Simulation summary

Crystal & Symmetry & Theory & Formation energy [eV atom⁻¹] & experiment \\
\hline
Rb$_3$NaTe$_2$ & Ibam & r2SCAN+rVV10 & -1.16 & - \\
La$_2$RhAg & P2$_1$/m & DFT (r2SCAN) & -0.56 & - \\
Fe$_2$Al$_5$ & P6$_3$/mmc & DFT (r2SCAN) & -0.22 & Fe2Al5 (Cmcm): formation enthalpy = -178 kJ/mol (298 K, reaction of elemental powders, possibly incomplete, DSC reaction synthesis) \\
copper(II) fluoride & Pbcn & r2SCAN+U & -1.87 & CuF2 (P21/c): formation enthalpy = -539.8 kJ/mol (298.15 K, HCl solution calorimetry) \\